Computed values

Q: What does HSE06 give for lanthanum vanadite (space group Imma)?
A: The electronic permittivity is 5.15, the refractive index is 2.27, the birefringence is 0.148, the reflectance below the gap is 0.151 and the electronic polarisability is 8.39 Å³ per formula unit.

Task: estimate the HSE06 result for In4Sn3O12 (space group P1).
Answer: electronic permittivity 4.15, refractive index 2.04, birefringence 0.004, reflectance below the gap 0.117 and electronic polarisability 28.3 Å³ per formula unit

Q: What does HSE06 give for KTl2MoF6 (space group Fm-3m)?
A: The electronic permittivity is 2.65, the refractive index is 1.63, the birefringence is 0.000, the reflectance below the gap is 0.057 and the electronic polarisability is 15.7 Å³ per formula unit.

Task: estimate the r2SCAN and r2SCAN+rVV10 result for SeS (space group Fddd) (remark: has imaginary modes).
Answer: electronic permittivity 4.23, refractive index 2.06, birefringence 0.512, reflectance below the gap 0.120, electronic polarisability 8.78 Å³ per formula unit and highest polar longitudinal frequency 394 cm-1

Q: What does r2SCAN and r2SCAN+rVV10 give for C5H9N2O8Y (space group C2221)?
A: The electronic permittivity is 2.48, the ionic permittivity is 3.51, the refractive index is 1.57, the birefringence is 0.074, the reflectance below the gap is 0.050 and the electronic polarisability is 20.1 Å³ per formula unit.

Q: What does HSE06 give for germanium dioxide (space group Ama2)?
A: The electronic permittivity is 2.50, the refractive index is 1.58, the birefringence is 0.008, the reflectance below the gap is 0.051 and the electronic polarisability is 3.89 Å³ per formula unit.
As measured, GeO2 (P42/mnm) has an electronic permittivity of 4.1 (in the basal plane). As measured, GeO2 (amorphous) has a refractive index of 1.607 (at 589 nm). As measured, GeO2 (hexagonal, P3121) has a size of the birefringence of 0.04.

Task: estimate the HSE06 result for Rb6Si2O7 (space group P21/c).
Answer: electronic permittivity 2.52, refractive index 1.59, birefringence 0.006, reflectance below the gap 0.051 and electronic polarisability 23.0 Å³ per formula unit

Task: estimate the HSE06 result for ZnMnF5 (space group C2/c).
Answer: electronic permittivity 2.40, refractive index 1.55, birefringence 0.116, reflectance below the gap 0.046 and electronic polarisability 6.71 Å³ per formula unit

Task: estimate the r2SCAN result for BaB2S3O13 (space group Pnma).
Answer: electronic permittivity 2.49, ionic permittivity 3.07, refractive index 1.58, birefringence 0.028, reflectance below the gap 0.050 and electronic polarisability 19.0 Å³ per formula unit

Q: What does HSE06 give for MgCdZn2S4 (space group I-42m)?
A: The electronic permittivity is 4.76, the refractive index is 2.18, the birefringence is 0.002, the reflectance below the gap is 0.138 and the electronic polarisability is 23.0 Å³ per formula unit.

Task: estimate the HSE06 result for cubic Ca3AsN.
Answer: electronic permittivity 7.44, refractive index 2.73, birefringence 0.000, reflectance below the gap 0.215 and electronic polarisability 17.3 Å³ per formula unit

Task: estimate the r2SCAN result for RhAsP (space group P21/c).
Answer: electronic permittivity 21.5, ionic permittivity 6.57, refractive index 4.64, birefringence 0.311, reflectance below the gap 0.417 and electronic polarisability 10.2 Å³ per formula unit

Task: estimate the r2SCAN+U and HSE06 result for Lu2Co(SO4)2(TeO3)2 (space group P-1).
Answer: electronic permittivity 3.07, ionic permittivity 5.13, refractive index 1.75, birefringence 0.115, reflectance below the gap 0.075 and electronic polarisability 29.0 Å³ per formula unit

Q: What does r2SCAN+rVV10 and HSE06 give for RbFeS2 (space group Immm) (remark: has imaginary modes)?
A: The electronic permittivity is 4.53, the ionic permittivity is 3.43, the refractive index is 2.13, the birefringence is 0.523, the reflectance below the gap is 0.130 and the electronic polarisability is 13.4 Å³ per formula unit.

Task: estimate the r2SCAN and HSE06 result for Ag3F8 (space group P21/c).
Answer: electronic permittivity 3.43, refractive index 1.85, birefringence 0.476, reflectance below the gap 0.089, electronic polarisability 16.0 Å³ per formula unit and highest polar longitudinal frequency 620 cm-1

Q: What does r2SCAN and r2SCAN+rVV10 give for TlBr2 (space group Pnna)?
A: The electronic permittivity is 4.32, the ionic permittivity is 6.68, the refractive index is 2.08, the birefringence is 0.059, the reflectance below the gap is 0.123 and the electronic polarisability is 13.2 Å³ per formula unit.

Q: What does r2SCAN and r2SCAN+rVV10 give for Ba2GeS5 (space group Cm)?
A: The electronic permittivity is 4.97, the ionic permittivity is 7.47, the refractive index is 2.23, the birefringence is 0.060, the reflectance below the gap is 0.145 and the electronic polarisability is 29.5 Å³ per formula unit.

Task: estimate the HSE06 result for Ca5Te3O14 (space group Cmce).
Answer: electronic permittivity 3.41, refractive index 1.85, birefringence 0.029, reflectance below the gap 0.088 and electronic polarisability 30.2 Å³ per formula unit

Q: What does HSE06 give for Gd2NiO4 (space group I4/mmm)?
A: The electronic permittivity is 4.65, the refractive index is 2.16, the birefringence is 0.103, the reflectance below the gap is 0.134 and the electronic polarisability is 11.3 Å³ per formula unit.

Q: What does PBEsol+U give for Ca3CuRhO6 (space group C2/c)?
A: The electronic permittivity is 7.55, the ionic permittivity is 10.6, the refractive index is 2.75, the birefringence is 0.564, the reflectance below the gap is 0.217 and the electronic polarisability is 21.4 Å³ per formula unit.

Q: What does HSE06 give for calcium heptafluorotantalate (space group P21/m)?
A: The electronic permittivity is 2.36, the refractive index is 1.53, the birefringence is 0.026, the reflectance below the gap is 0.045 and the electronic polarisability is 8.07 Å³ per formula unit.

Task: estimate the r2SCAN and HSE06 result for Ag2MgZr2F14 (space group C2/m).
Answer: electronic permittivity 2.56, ionic permittivity 5.32, refractive index 1.60, birefringence 0.211, reflectance below the gap 0.053 and electronic polarisability 22.2 Å³ per formula unit

Q: What does HSE06 give for C8H10Br2MnN4O2 (space group C2/c)?
A: The electronic permittivity is 3.04, the refractive index is 1.74, the birefringence is 0.121, the reflectance below the gap is 0.073 and the electronic polarisability is 29.0 Å³ per formula unit.

Q: What does HSE06 give for Sr2PdIrO6 (space group C2/m)?
A: The electronic permittivity is 6.71, the refractive index is 2.59, the birefringence is 0.435, the reflectance below the gap is 0.196 and the electronic polarisability is 21.2 Å³ per formula unit.

Q: What does r2SCAN give for potassium hydrogen disulfate (space group P21/c)?
A: The electronic permittivity is 2.22, the ionic permittivity is 2.82, the refractive index is 1.49, the birefringence is 0.050, the reflectance below the gap is 0.039 and the electronic polarisability is 10.4 Å³ per formula unit.

Q: What does r2SCAN give for AlF3 (space group P4/mbm)?
A: The electronic permittivity is 1.83, the ionic permittivity is 2.60, the refractive index is 1.35, the birefringence is 0.002, the reflectance below the gap is 0.023 and the electronic polarisability is 2.46 Å³ per formula unit.
Measurements on AlF3 (R-3c) find a refractive index of 1.376.

Q: What does HSE06 give for Rb3CrF7 (space group P4/mbm)?
A: The electronic permittivity is 2.19, the refractive index is 1.48, the birefringence is 0.024, the reflectance below the gap is 0.037 and the electronic polarisability is 12.8 Å³ per formula unit.

Q: What does HSE06 give for La2ScCrSe6 (space group P21/c)?
A: The electronic permittivity is 8.83, the refractive index is 2.97, the birefringence is 0.120, the reflectance below the gap is 0.246 and the electronic polarisability is 42.7 Å³ per formula unit.

Task: estimate the HSE06 result for BeZnSi2P4 (space group I-4).
Answer: electronic permittivity 8.65, refractive index 2.94, birefringence 0.024, reflectance below the gap 0.243 and electronic polarisability 24.4 Å³ per formula unit

Task: estimate the r2SCAN result for Na2AuAs (space group Cmcm).
Answer: electronic permittivity 12.3, ionic permittivity 8.61, refractive index 3.51, birefringence 1.874, reflectance below the gap 0.310 and electronic polarisability 16.9 Å³ per formula unit

Q: What does r2SCAN and r2SCAN+rVV10 give for C4H7LiO2 (space group P21/c)?
A: The electronic permittivity is 2.29, the ionic permittivity is 0.74, the refractive index is 1.51, the birefringence is 0.084, the reflectance below the gap is 0.042 and the electronic polarisability is 8.71 Å³ per formula unit.

Task: estimate the HSE06 result for FeGa2(PO4)3 (space group C2).
Answer: electronic permittivity 2.68, refractive index 1.64, birefringence 0.047, reflectance below the gap 0.058 and electronic polarisability 20.3 Å³ per formula unit